Computed values

At the HSE06 level, PdS₂ (space group P2₁/c, No. 14) shows a computed band-gap energy of 1.49 eV. Experimentally, PdS2 (Pbca) has a band gap of 0.7 eV.
At the r2SCAN level, NaGdGe₃₈Se₈S₃₂ (space group P-1, No. 2) shows a ρ of 4.37 g/cm3, an E_hull (compound itself excluded from the hull) of 139 meV atom⁻¹ and a cohesive energy of 3.58 eV atom⁻¹.
According to r2SCAN, ZrTaSi2AsS (space group P4/nmm) has a shear modulus of 102 GPa and a Young's modulus of 247 GPa.
According to r²SCAN+rVV10, the (100) surface of Mg3Cd3Te2Se4 (space group P-4m2) has a surface energy σ of 0.49 J m⁻².
At the r2SCAN level, Ti₈Ru₁₃Ge₇ (space group P-1, No. 2) shows a heat of formation of -0.72 eV atom⁻¹.
At the LDA level, Hf₅Sb₃ (space group I4/mcm, No. 140) shows a bulk modulus B0 of 135 GPa.
At the RPBE level, the (0001) face of GeSb (space group R-3m, No. 166) (slab: large) shows a RPBE adsorption energy of COOH of -0.18 eV, a RPBE adsorption energy of HCOO of -0.59 eV and a ΔE_COOH* − ΔE_HCOO* calculated with RPBE of 0.42 eV.
According to LDA, ScCu4Ga (space group F-43m) has a computed band-gap energy of 0.00 eV.
At the RPBE level, the (0001) surface of Ba5Bi3 (space group P63/mcm) (remark: relaxed again to a volume 8% larger than its try's) shows a carbon adsorption energy calculated with the RPBE functional of 4.13 eV.
According to r²SCAN+rVV10, the (110) face of Ga₄BiAs₃ (space group P-43m, No. 215) has a surface energy σ of 0.68 J m⁻².
At the r2SCAN level, the (211) face of Y₃Pd₂ (space group P4/mbm, No. 127) shows a surface energy σ of 1.13 J m⁻².
According to RPBE, the (0001) face of SrMg₂N₂ (space group P-3m1, No. 164) has a hydrogen adsorption energy calculated with the RPBE functional of -0.07 eV.
According to PBEsol, Cs₂KCu₄₄Ag₆ (space group P-3m1, No. 164) has a heat of formation of 0.04 eV atom⁻¹.
According to r2SCAN, a neutral V_Si center in Gd₂Si₂O₇ (space group P2₁/c, No. 14) has a vacancy-induced change in total magnetic moment of 0.00 μB.
At the r2SCAN level, Co₂CuTe (space group P-3m1, No. 164) shows a ρ of 7.34 g/cm3, an E_hull (compound itself excluded from the hull) of 81 meV atom⁻¹, a cohesive energy of 3.90 eV atom⁻¹ and a total density of states (TDOS) at EF of 0.70 per eV per atom.
At the r2SCAN level, TaNbSnC (space group P6₃/mmc, No. 194) shows a mean atomic volume of 16.3 Å^3/atom.